{"compound": "hexagonal InTe", "space_group": "P63/mmc, no. 194", "method": "PBE+D3(BJ)", "formation energy [eV/atom]": -0.3, "experimental value": "InTe (I4/mcm): formation enthalpy -71.2 kJ/mol (298.15 K, direct synthesis in a calorimetric bomb)"}